First-principles data

L10 FePt [No. 123] / HSEsol / formation energy -0.48 eV/atom [experiment: formation enthalpy = -45.9 kJ/mol (give or take 0.02)]
monoclinic Eu1 Ge1 K1 S4 [No. 4] / r2SCAN0 / magnetic moment 0.86 μB/atom
Ta4AlC3 MAX phase / vdW-DF2 / bulk modulus 210 GPa [experiment: bulk modulus = 261 GPa (high-pressure X-ray diffraction)]
PbVO3Cl [Pnma] / rev-vdW-DF2 / lattice constant a 10.110 Å / lattice constant b 5.282 Å / lattice constant c 7.169 Å [experiment: a = 10.022, b = 5.288, c = 7.171 Å (single crystal, 153 K, single-crystal X-ray diffraction, on the paper's own axes)]